Computed values

Task: estimate the r²SCAN+rVV10 result for Ca2Li2STeF2 (space group P4mm).
Answer: average volume per atom 17.5 Å3/atom

Task: estimate the GFN1-xTB (tight binding) result for NbMoSe4 (space group P-3m1) (remark: doubtful: it relaxed to a cell whose proportions differ from the given one's by over 8%).
Answer: average volume per atom 18.8 Å3/atom

Q: What does rSCAN give for scheelite-type potassium pertechnetate (space group I41/a) (+0.8% biaxial strain in the (001) plane)?
A: The average volume per atom is 16.7 Å3/atom.
Measurements on unstrained KTcO4 (I41/a) find a volume of 16.99 Å³/atom (diffraction).

Task: estimate the vdW-DF2 result for Ti4NO (space group I41md).
Answer: average volume per atom 13.0 Å3/atom

Q: What does hybrid DFT (HSE06) give for CoNi4Cu3 (space group P2/m) (+1% biaxial strain in the (001) plane) (remark: doubtful)?
A: The average volume per atom is 12.0 Å3/atom.

Task: estimate the DFT (LDA) result for UGe2 (space group Cmmm) (+4.5% biaxial strain in the (100) plane).
Answer: average volume per atom 19.7 Å3/atom

Q: What does r²SCAN+SOC give for antiperovskite Ba3SnO (at 2 GPa)?
A: The average volume per atom is 31.3 Å3/atom.
As measured, Ba3SnO (Pm-3m) at ambient pressure has a volume of 32.34 Å³/atom (diffraction).

Q: What does hybrid DFT (HSE06) give for FeBi2F8 (space group C2/m)?
A: The average volume per atom is 14.9 Å3/atom.

Q: What does DFT-PBEsol give for Na2HgBr4 (space group Cmmm)?
A: The average volume per atom is 29.3 Å3/atom.

Q: What does DFT-PBEsol give for Mn3Zn (space group R-3m)?
A: The average volume per atom is 11.1 Å3/atom.

Task: estimate the DFT-PBEsol result for Ni3CoInBi (space group P-6m2).
Answer: average volume per atom 14.0 Å3/atom

Q: What does DFT-PBEsol give for La2GaTe (space group Cmcm)?
A: The average volume per atom is 30.1 Å3/atom.

Q: What does DFT (r2SCAN) give for Co3AsO8 (space group R-3m)?
A: The average volume per atom is 10.3 Å3/atom.

Q: What does DFT (r2SCAN) give for Bi2Si3O9 (space group P63/m) (-1.5% biaxial strain in the (10-10) plane)?
A: The average volume per atom is 13.4 Å3/atom.

Q: What does DFT-PBEsol give for chalcopyrite zinc germanium phosphide (space group I-42d) (+3% uniaxial strain along [110])?
A: The average volume per atom is 20.1 Å3/atom.
Measurements on unstrained ZnGeP2 (I-42d) find a volume of 20.05 Å³/atom (diffraction).

Q: What does PET-OMat-S+D3(BJ) (machine-learned potential) give for ZrPtS4 (space group P2/m)?
A: The average volume per atom is 19.9 Å3/atom.

Task: estimate the MACE-MPA-0 (machine-learned potential) result for ScAgSi (space group P-62m).
Answer: average volume per atom 18.0 Å3/atom

Q: What does DFT-PBEsol give for SnGe12Si (space group R3m) (at 8 GPa)?
A: The average volume per atom is 21.2 Å3/atom.

Task: estimate the DFT (LDA) result for Lu3TlC (space group Pm-3m).
Answer: average volume per atom 20.1 Å3/atom

Task: estimate the DFT (r2SCAN) result for MgMnMo2O8 (space group P2).
Answer: average volume per atom 11.0 Å3/atom

Task: estimate the MACE-MPA-0 (machine-learned potential) result for RbIn2TiCl6 (space group R3).
Answer: average volume per atom 33.0 Å3/atom

Q: What does MACE-MPA-0 (machine-learned potential) give for MgHgPb2As4 (space group I-4)?
A: The average volume per atom is 30.4 Å3/atom.

Q: What does DFT (r2SCAN) give for Ru2AgCu4 (space group R3m) (+1.5% biaxial strain in the (0001) plane)?
A: The average volume per atom is 13.3 Å3/atom.

Q: What does rev-vdW-DF2 give for GaB2N2As (space group Fmm2)?
A: The average volume per atom is 12.4 Å3/atom.

Task: estimate the GFN1-xTB (tight binding) result for In3Ga3AsN5 (space group Pm).
Answer: average volume per atom 16.9 Å3/atom

Q: What does MACE-MPA-0+D3(BJ) (machine-learned potential) give for Bi2RuTiO6 (space group R-3m) (at 3 GPa)?
A: The average volume per atom is 12.5 Å3/atom.

Task: estimate the MS-B86bl result for In3AlNP3 (space group P3m1).
Answer: average volume per atom 22.1 Å3/atom

Q: What does DFT-PBEsol give for HgCd6S7 (space group R3m)?
A: The average volume per atom is 24.9 Å3/atom.

Q: What does PET-MAD-S 1.6 (machine-learned potential) give for Sr2CdAuZn4 (space group Pm)?
A: The average volume per atom is 22.0 Å3/atom.

Task: estimate the DFT-PBEsol result for alpha-molybdenum diboride (+3% biaxial strain in the (11-20) plane).
Answer: average volume per atom 9.0 Å3/atom
Experimentally, unstrained MoB2 (P6/mmm) has a volume of 8.14 Å³/atom (diffraction).

Task: estimate the DFT-PBEsol result for MgAl2Se4 (space group P-42m) (P222 order).
Answer: average volume per atom 24.8 Å3/atom

Task: estimate the rVV10 result for C31H19N3 (space group Cc) (-1.5% biaxial strain in the (001) plane).
Answer: average volume per atom 9.9 Å3/atom
Experiment gives unstrained C31H19N3 (Cc) a volume of 10.31 Å³/atom (102 K, diffraction).